Simulation summary

crystal & space group & system & expt. & theory & remark & result \\
\hline
WVS4 (tungsten vanadium sulfide) & P-3m1 & (0001) biaxial strain, ε = +2% & - & PBE+D3(BJ) & - & V/N 17.5 Å³ per atom \\
Al$_{3}$Ga$_{3}$Cd$_{2}$ & P$\bar{4}$m2 & - & - & PET-MAD-S 1.6 (machine-learned potential) & - & V/N 18.2 Å³ per atom \\
Mo$_{3}$W$_{2}$NbC$_{6}$ & P3m1 & +1.5% uniaxial strain along [11-20] & - & MACE-MPA-0 (machine-learned potential) & - & V/N 10.6 Å³ per atom \\
beta-In$_{2}$S$_{3}$ & - & -0.5% biaxial strain in the (001) plane & unstrained In2S3 (β, I41/amd): a = 10.774 Å (tetragonal face-centred cell, c/a = 3.0), density 4.63 g/cm³ (300 K) & LDA & - & unit-cell edge length a 7.529 Å; c 32.43 Å; crystal density 4.709 g/cm^3; mean NN distance 2.493 Å; minimum first-shell distance around In 2.453 Å; longest In–neighbour distance in the first coordination sphere 2.660 Å \\
ilmenite-type LiAsO$_{3}$ & - & - & - & GGA-PBE & - & conduction-band effective mass 0.54 m₀ \\
CaLuCrO4 & Cmcm & - & - & r²SCAN & - & magnetic moment 0.00 μB per atom \\
ZrTiO$_{4}$ & R$\bar{3}$m & at 9 GPa & - & GGA-PBEsol & - & V/N 9.6 Å³ per atom \\
Bi$_{7}$AsS$_{4}$ & P3m1 & - & - & r2SCAN+rVV10 & - & density of electronic states g(E) within roughly 0.4 eV on either side of the Fermi level 0.324 states/eV per atom \\
α-Sc & - & - & volume 25.00 Å³/atom (diffraction) & WC & - & V/N 23.6 Å³ per atom \\
B$_{6}$AsSb$_{5}$ & P3m1 & - & - & PET-OMat-S (machine-learned potential) & - & second-order elastic constant C$_{44}$ 77.94 GPa; Hill-averaged Poisson ratio 0.174; estimated Vickers hardness (empirical correlation) 12.74 GPa; polycrystalline longitudinal elastic wave velocity v$_{l}$ 6.037 km s⁻¹; polycrystalline transverse sound velocity 3.791 km s⁻¹; elastic-constant Debye temperature T$_{D}$ 477.3 K \\
SnGeHf$_{2}$O$_{6}$ & - & 2D sheet, +1.5% biaxial strain in its plane & - & PBE0@PBE & doubtful & EA 1.87 eV \\
MoWSeTe$_{2}$S & P3m1 & - & - & rev-vdW-DF2 & - & V/N 22.0 Å³ per atom \\